Formula, Symmetry, System, Method, Remark, Result, experiment
ordered CdSn0.5Si0.5P2, Ama2, -, r²SCAN, -, density 4.393 g/cm³; mean distance to the nearest neighbour 2.345 Å; lattice constant a 8.201 Å; lattice constant b 8.197 Å; lattice constant c 11.15 Å; mean distance from Cd to its 4 nearest neighbours 2.559 Å, -
NaAgC2N2, R-3m, "Hg_Ag, sublattice concentration 1/4", HSE, -, calculated gap between filled and empty levels 0.000 eV, -
KFrCl2, R-3m, "potassium-site rubidium, 1 of 7 replaced", HSE, doubtful: it includes the strain energy of another functional's geometry, substitution energy -0.01 eV, -
MgPb2S2Se, P3m1, -, HSE03, -, calculated smallest direct gap 1.107 eV, -
Mo12Rh3Pb, Fm-3, -, GGA-PBEsol, -, formation energy 0.08 eV/atom, -
Sr3Ni, P6_322, -, r²SCAN, -, shear modulus (Hill average) 11.31 GPa; Young's modulus (Hill average) 28.17 GPa; elastic constant C11 32.70 GPa; elastic constant C12 11.07 GPa; elastic constant C13 9.98 GPa; elastic constant C33 38.72 GPa, -
HgZn2SSe2, Pm, "Hg_S⁰ (next to 3 Hg and 1 Zn), 24-atom supercell", r²SCAN, -, mean outward shift of the defect site's first shell of neighbours -0.023 Å; largest shift of a host atom 0.940 Å, -
IrCo, R-3m, "(0001)-oriented surface, 8.3 Å slab", PET-OMat-S (machine-learned potential), -, surface energy 1.77 J/m2, -
wurtzite InSb, P63mc, -, r2SCANh, -, calculated widest gap near the Fermi level 0.457 eV; calculated gap between filled and empty levels 0.457 eV, "InSb (zinc blende, F-43m): band gap 0.17 eV (300 K, FTIR transmittance)"
In3Ga2AlAs6, Pmm2, "Al_Ga⁰, pure-element reservoirs, 24-atom supercell", HSE, doubtful: it includes the strain energy of another functional's geometry, formation energy -0.36 eV, -
KAuH3, I4/mmm, "Sr_K, sublattice concentration 1/8", r²SCAN, -, lattice constant a 5.773 Å; lattice constant c 8.360 Å; mean distance from the doped site to its 12 nearest neighbours 2.794 Å; change in volume per atom -2.753 %, -
Ba2YS3, -, "thin (10-10)-oriented layer, slab thickness of about 14 Å, indexed in the ordered cell, Ba atoms nearest the surface replaced with Pb", GGA-PBEsol, -, work function 3.87 eV, -
BaPt4Al4, I4/m, "(101)-oriented surface, 8.2 Å slab", GGA-PBEsol, -, work function 4.25 eV, -
YZrB4, P6/mmm, "(11-20)-oriented surface, 6.4 Å slab", PET-MAD-S 1.6 (machine-learned potential), -, surface energy 2.71 J/m2, -
Sc4PdIn3, P4/mmm, "(110)-oriented surface, 4.6 Å slab", HSEsol, -, work function 3.62 eV, -
ordered Zn0.5Cd0.5S0.25Se0.5Te0.25, Amm2, -, PBEsol+D3(BJ), doubtful: it includes the strain energy of another functional's geometry, energy of mixing from Cd4SSe2Te and Zn4SSe2Te in the Amm2 structure 13.57 meV/atom, -
WMnFeAl, F-43m, "Mn_W⁰, 32-atom supercell", r²SCAN, "doubtful: the run may have ended in a false, metastable or unconverged electronic or spin state", density of states within about 0.4 eV of the Fermi level 0.668 states/eV per atom; spin polarisation near the Fermi level 6.60 %; net spin moment of the cell 18.98 μB; largest spin moment on one atom 3.489 μB, -
Sc4InSnC2, P-6m2, "(11-20)-oriented surface, 5.0 Å slab", r²SCAN, -, calculated band gap 0.00 eV, -
BaSr5O6, C2/m, "(010) surface, 11.0 Å film", HSE, -, calculated smallest direct gap 2.776 eV, -
TiSi2, P3_212, "Mg_Ti, sublattice concentration 1/9", HSE03+SOC, -, density of states within about 0.4 eV of the Fermi level 0.335 states/eV per atom, -
LaAu2Ge2, I4/mmm, "Ag substituting for Au, 1 in 10", GGA-PBEsol, -, density of states within about 0.4 eV of the Fermi level 0.287 states/eV per atom, -
CrMnSe4, P2/m, "ultrathin sheet, 2 monolayers", PBEsol+DMFT, -, largest lasting moment of a d shell in the paramagnet 3.055 μB; largest instantaneous moment of a d shell 3.306 μB, -
Pb2HgS3, C2/m, -, HSE, -, calculated band gap 1.17 eV, -
VNbO4, C2/c, "(010)-oriented surface, 10.0 Å slab", HSE12, -, electron affinity 4.06 eV, -